First-principles data

Task: estimate the mBEEF result for TeO₂ [No. 15] (+1.5% shear strain between [100] and [010]).
Answer: calculated Eg^dir 3.887 eV
In the lab, unstrained TeO2 (alpha-TeO2 (paratellurite), P41212) shows a smallest direct gap of 3.79 eV (powder, diffuse reflectance spectroscopy).

Q: What does GGA-PBEsol give for Ca2BO3F [R-3c] (remark: without LO-TO splitting)?
A: The top zone-centre optical mode is 1214 cm^-1.

Q: What does r²SCAN give for KFeAlH6 [P312]?
A: The electron effective mass is 1.44 m_e.

Task: estimate the GGA-PBEsol result for InNbO₄ [No. 13].
Answer: harmonic average of the effective mass of holes over crystal directions 1.943 m_e